Simulation summary

crystal, space group, case, functional, atomic volume [A^3/atom], measured
rock-salt cadmium(II) sulfide, Fm-3m, uniaxially strained by +1% along [111], PBEsol, 19.8, unstrained CdS (F-43m): volume = 24.81 Å³/atom (diffraction)
Hg4SSe2Te, P4/mmm, -, PBEsol, 23.6, -
CsAlTe2, I4/mcm, -, r2SCAN, 38.0, -
TlAu2Sb, R-3m, -, r2SCAN, 24.2, -
Ti3S4Se2, P3m1, -, rVV10, 20.6, -
In3BP4, P-4m2, -, LDA, 20.7, -
Ti7GaN2, Fm-3m, -, MS1, 14.2, -
villiaumite (sodium fluoride), -, -1.5% (111) biaxial strain, r2SCAN, 11.8, "unstrained NaF (Fm-3m): volume = 12.44 Å³/atom (303 K, diffraction)"